## Mo3C (space group Immm)
SevenNet-0 (machine-learned potential) results
atomic volume: 14 Å^3/atom

## Ag2ZnSiO4 (space group #7)
r2SCAN+D3(BJ)-ATM results
atomic volume: 13 Å^3/atom
expt.: volume = 12.98 Å³/atom (diffraction)

## Mg3AlN3 (space group #123)
TPSS results
atomic volume: 12 Å^3/atom

## 4H-carborundum (space group #186)
AM05 results
atomic volume: 10 Å^3/atom
expt.: SiC (R3m): volume = 10.36 Å³/atom (diffraction)

## Ba2MgCdAu4Zn2 (space group #21)
GGA-PBEsol results
atomic volume: 23 Å^3/atom

## HfTaB4 (space group #191)
LDA results
atomic volume: 9 Å^3/atom

## SnGe3 (space group P-4m2), +0.5% biaxial strain in the (001) plane
LDA results
atomic volume: 26 Å^3/atom

## MgLaCu2 (space group R-3m)
LDA results
atomic volume: 19 Å^3/atom

## Mg2AuCu (space group #123)
PET-OMAD-S (machine-learned potential) results
atomic volume: 16 Å^3/atom

## NbFeIr6 (space group #187)
r²SCAN results
remark: not the ground state
atomic volume: 14 Å^3/atom

## ZrS3 (zirconium trisulphide) (space group #11), +1.5% uniaxial strain along [010]
GFN1-xTB (tight binding) results
remark: doubtful: it relaxed to a cell whose proportions differ from the given one's by over 8%
atomic volume: 19 Å^3/atom

## YIn3 (space group #139)
GGA-PBEsol results
atomic volume: 24 Å^3/atom
expt.: YIn3 (Pm-3m): volume = 24.33 Å³/atom (diffraction)

## OsSbS (space group P21/c)
r²SCAN results
atomic volume: 19 Å^3/atom

## Nb3WO8 (space group #221), +1.6% uniaxial strain along [111]
SevenNet-l3i5 (machine-learned potential) results
atomic volume: 11 Å^3/atom

## Zn2SeTe (space group #115)
mBEEF results
atomic volume: 26 Å^3/atom

## ZrGe5O3 (space group #157)
SevenNet-0 (machine-learned potential) results
remark: doubtful: it relaxed to a cell whose proportions differ from the given one's by over 8%
atomic volume: 16 Å^3/atom